With r²SCAN+rVV10, we obtain for HfOZr2 (Pnna, no. 52) a shear modulus of 80 GPa and a Young's modulus of 202 GPa.
Calculations on pyroxene-type BiGaO3 with r2SCAN yield a lattice thermal conductivity along a at 300 K by the Boltzmann equation in r2SCAN of 4.02 W/(m K), a lattice thermal conductivity along b at 300 K by the Boltzmann equation in r2SCAN of 3.14 W/(m K), a lattice thermal conductivity along c at 300 K by the Boltzmann equation in r2SCAN of 1.89 W/(m K), a free path beyond which half of the heat is carried at 300 K by the Boltzmann equation in r2SCAN of 14.3 nm, a mean lattice thermal conductivity with one isotope of each element at 300 K by the Boltzmann equation in r2SCAN of 3.03 W/(m K) and a share of the heat-carrying phonons' scattering that is by four-phonon collisions at 300 K by the Boltzmann equation in r2SCAN of 11.5 %.
With r2SCAN, we obtain for AsO4Tl3 (P63, no. 173) a formation energy of -1.19 eV per atom.
Calculations on MoN4Sr3 (C2/c, no. 15) with DD-r²SCANH with spin-orbit coupling yield a theoretical band gap of 3.61 eV.
Calculations on O4SiV2 (Fd-3m, no. 227) (temperature: 300) with Boltzmann equation in PET-OMat, on a structure that the potential relaxed and DFT didn't (remark: without scattering by spins) yield a mean lattice thermal conductivity at 300 K by the Boltzmann equation in a learned potential of 26.32 W/(m K), a lattice thermal conductivity in its best direction at 300 K by the Boltzmann equation in a learned potential of 26.32 W/(m K), a lattice thermal conductivity in its worst direction at 300 K by the Boltzmann equation in a learned potential of 26.32 W/(m K), a ratio of the best direction's lattice thermal conductivity to the worst's at 300 K by the Boltzmann equation in a learned potential of 1.00, a mean lattice thermal conductivity with one isotope of each element at 300 K by the Boltzmann equation in a learned potential of 26.77 W/(m K) and a lattice thermal conductivity along a at 300 K by the Boltzmann equation in a learned potential of 26.32 W/(m K).
With r2SCAN, we obtain for the (111) surface of NbMoC (Fdd2) a surface energy of 2.85 J/m².
Calculations on cubic antiperovskite NSbSr3 with HSE06 yield a theoretical least direct gap of 0.95 eV. Experimentally, NSbSr3 (Pm-3m) has a band gap of 1.15 eV (powder, diffuse reflectance).
With r2SCAN, we obtain for the Co3Ni(10-10) surface (P63/mmc, no. 194) a surface energy of 2.44 J/m².
Calculations on FeLi4O12SbTe2 (P1, no. 1) with r2SCAN yield a largest atomic moment of 3.87 μB, a magnetisation of 0.00 T and a lead of parallel spins over the best other order of -21 meV per magnetic atom.
With r2SCAN, we obtain for Hf3LaN4 (R-3m, no. 166) a bulk modulus of 222 GPa.
With r²SCAN+rVV10, we obtain for Se2TeY2 (Immm, no. 71) a shear modulus of 24 GPa and a Young's modulus of 61 GPa.
With r2SCAN, we obtain for B4NbTa2 (Immm, no. 71) a net magnetic moment of 0.00 μB per atom.